Calculated properties

[DFT-PBEsol] Cu2O (space group Pn-3m) (remark: doubtful): elastic constant C11 = 140.0 GPa, elastic constant C12 = 125.1 GPa, Poisson's ratio (Hill average) = 0.479, longitudinal speed of sound in a polycrystal = 4.683 km/s, transverse speed of sound in a polycrystal = 0.945 km/s, elastic Debye temperature = 138.0 K [observed: C11 = 116.5 GPa (pulse-echo), C12 = 105 GPa, Poisson's ratio = 0.455 (Cu2O type, Hill average from single-crystal elastic constants, ultrasonic pulse), longitudinal speed of sound = 4.5 km/s (single crystal), Debye temperature = 188 K]
[MACE-MPA-0 (machine-learned potential)] lithium iron(III) oxide (LiFeO2) (space group R3m, rhombohedral) (remark: not the ground state): elastic constant C11 = 233.1 GPa, elastic constant C12 = 109.6 GPa, elastic constant C13 = 8.45 GPa, elastic constant C33 = 250.3 GPa, elastic constant C44 = -50.86 GPa
[GFN1-xTB (tight binding)] W (space group Fm-3m) (remark: doubtful: the cell is unstable against strain in DFT): elastic constant C11 = 282.9 GPa, elastic constant C12 = 286.1 GPa, elastic constant C44 = 75.37 GPa
[MACE-MPA-0 (machine-learned potential)] TaGe (space group F-43m): elastic constant C11 = 81.38 GPa, elastic constant C12 = 73.50 GPa, elastic constant C44 = -26.11 GPa
[PBE+D3(BJ)] cubic silver oxide (space group Pn-3m, cubic): elastic constant C11 = 76.72 GPa, elastic constant C12 = 77.06 GPa, elastic constant C44 = -1.78 GPa
[LAK] copper(I) chloride (CuCl) (space group Fm-3m, cubic): elastic constant C11 = 58.23 GPa, elastic constant C12 = 69.66 GPa, elastic constant C44 = 28.16 GPa
[MACE-MPA-0 (machine-learned potential)] HfGeO4 (space group P-4m2): elastic constant C11 = 271.6 GPa, elastic constant C12 = 268.9 GPa, elastic constant C13 = 64.08 GPa, elastic constant C33 = 162.6 GPa, elastic constant C44 = -293.5 GPa
[DFT-PBEsol] Cd3SiO (space group Pm-3m): elastic constant C11 = 108.3 GPa, elastic constant C12 = 67.58 GPa, elastic constant C44 = -6.87 GPa
[SevenNet-l3i5 (machine-learned potential)] B2 ZnAu: elastic constant C11 = 116.3 GPa, elastic constant C12 = 126.4 GPa, elastic constant C44 = 9.25 GPa [observed: C11 = 147.4 GPa (single crystal, experiment), C12 = 133.9 GPa (single crystal, experiment), C44 = 66.6 GPa (single crystal, 0 K, resonant ultrasound spectroscopy)]
[PET-OMAD-S (machine-learned potential)] NbSi2C2Sn (space group P3m1, trigonal): elastic constant C11 = 154.6 GPa, elastic constant C12 = 158.6 GPa, elastic constant C13 = 85.80 GPa, elastic constant C33 = 384.0 GPa, elastic constant C44 = -375.0 GPa
[DFT-PBEsol] LaH2Cl (space group P6/mmm): elastic constant C11 = 100.4 GPa, elastic constant C12 = 31.02 GPa, elastic constant C13 = 4.50 GPa, elastic constant C33 = 204.2 GPa, elastic constant C44 = -3.22 GPa
[DFT-PBE] nickel (Ni) (space group Fm-3m, cubic): elastic constant C11 = 278.1 GPa, elastic constant C12 = 159.0 GPa, elastic constant C44 = 131.6 GPa [observed: C11 = 250 GPa (single crystal, 298 K, demagnetised), C12 = 150 GPa (fcc, single crystal, 300 K), C44 = 125 GPa (fcc)]